First-principles data

[HSE06] low-temperature GeS2 (Fdd2, no. 43) (remark: it relaxed far from the starting structure): calculated least direct gap = 3.63 eV
[HISS] trirutile-type NiTa2O6, r2SCAN+U relaxed structure: calculated least direct gap = 5.29 eV
[HSE06] kesterite Cu2ZnGeS4 (I-4, no. 82), at the r²SCAN equilibrium geometry: calculated least direct gap = 1.91 eV; vs expt.: band gap 2.25 eV (single crystal, spectroscopic ellipsometry at room temperature)
[evGW0] rock-salt LiCl (Fm-3m, no. 225), at the r²SCAN equilibrium geometry: calculated least direct gap = 9.86 eV; vs expt.: band gap 9.4 eV
[MS2] Mg7Si4O14(OH)2 (C2, no. 5): calculated least direct gap = 4.97 eV
[rev-vdW-DF2] orthorhombic SrH2: calculated least direct gap = 3.89 eV
[LDA] monazite-type SrCrO4: calculated least direct gap = 2.83 eV
[G0W0 from HSE06] orthorhombic perovskite SrZrO3 (Pnma, no. 62), at the r²SCAN equilibrium geometry: calculated least direct gap = 6.36 eV